DFT results

- ZrWC [P3m1], -0.75% biaxial strain in the (11-20) plane: CHGNet 0.3.0 (machine-learned potential) volume 14.4 Å³ per atom
- monoclinic Ge2BiSc3Te8 [Pm]: PET-OMAD-S (machine-learned potential) volume 30.9 Å³ per atom
- β′-molybdic oxide [P2_1/c]: DFT-LDA volume 12.3 Å³ per atom [lab value: volume = 13.18 Å³/atom (diffraction)]
- rhombohedral Co2Cu3Al2 [R3m], -0.5% isotropic strain within the (0001) plane: EAM (force field) volume 12.8 Å³ per atom